Computed values

compound & symmetry & case & functional & remark & result & experiment \\
\hline
spinel Cr$_{2}$FeS$_{4}$ & - & - & revTPSS & - & spin moment of iron 3.01 μ_B; spin moment of chromium 2.56 μ_B & ordered moment 3.69 μB (for Fe, at 4 K, by neutron diffraction, on a powder), ordered moment 2.9 μB (for Cr, at 4.2 K, by neutron diffraction, on a powder) \\
cubic NbC & - & - & BEEF-vdW & without LO-TO splitting & highest Γ-point phonon frequency 514 1/cm & zone-centre TO phonon 17 THz, or 567 cm⁻¹ (zone-centre optical mode, TO and LO not distinguished) \\
CuInTe2 & I-42d & - & rev-vdW-DF2 & - & E$_{form}$ -0.22 eV per atom & formation enthalpy -107.1 kJ/mol \\
2H-WSe$_{2}$ & - & - & r2SCAN-L & - & atomic volume 21.9 Å^3/atom & volume 20.15 Å³/atom (diffraction) \\
tetragonal zircon VBiO$_{4}$ & - & - & HSEsol & - & E$_{form}$ -2.02 eV per atom & - \\
zinc-blende CdS & - & - & r²SCAN & - & theoretical energy gap 1.53 eV & band gap 2.53 eV (zincblende, 300 K, direct) \\
α-MnAs & P63/mmc & - & r²SCAN & - & atomic volume 17.4 Å^3/atom & MnAs (Pnma): volume 16.73 Å³/atom (diffraction) \\
orthorhombic Ba$_{2}$SiO$_{4}$ & Pnma & - & SCAN & - & theoretical energy gap 5.41 eV & - \\
half-Heusler SnNiHf & - & - & BEEF-vdW & - & lattice constant a 6.140 Å & a = 6.084 Å (diffraction) \\
VLaO$_{4}$ & P2$_{1}$/c & - & rVV10 & - & atomic volume 14.2 Å^3/atom & volume 13.90 Å³/atom (293 K, diffraction) \\
chalcopyrite MnGeP$_{2}$ & - & - & MS2 & - & lattice constant a 5.554 Å; c 10.531 Å & - \\
scheelite-type WPbO$_{4}$ & I4$_{1}$/a & - & vdW-DF2 & - & G$_{iso}$ 24.6 GPa; aggregate Young's modulus 65.7 GPa; polycrystalline Poisson's ratio ν 0.333; C$_{11}$ 99.4 GPa; C$_{12}$ 58.3 GPa; C$_{13}$ 48.0 GPa & - \\
SnAu$_{2}$K$_{2}$S$_{4}$ & P-1 & - & B3LYP & - & atomic volume 35.8 Å^3/atom & volume 26.85 Å³/atom (diffraction) \\
PrFe4P12 & Im-3 & - & r2SCANh & - & lattice constant a 7.773 Å & a = 7.812 Å (single crystal, 300 K, synchrotron X-ray azimuthal scan) \\
Ag$_{2}$Gd & I4/mmm & - & LDA & in its own antiferromagnetic order & net spin moment 0.00 μ_B/atom & - \\
natisite-type TiLi$_{2}$GeO$_{5}$ & - & at the r2SCAN geometry & r2SCAN with independent particles and G0W0's gap, at 589 nm & - & refractive index 1.80; optical birefringence 0.0771 & - \\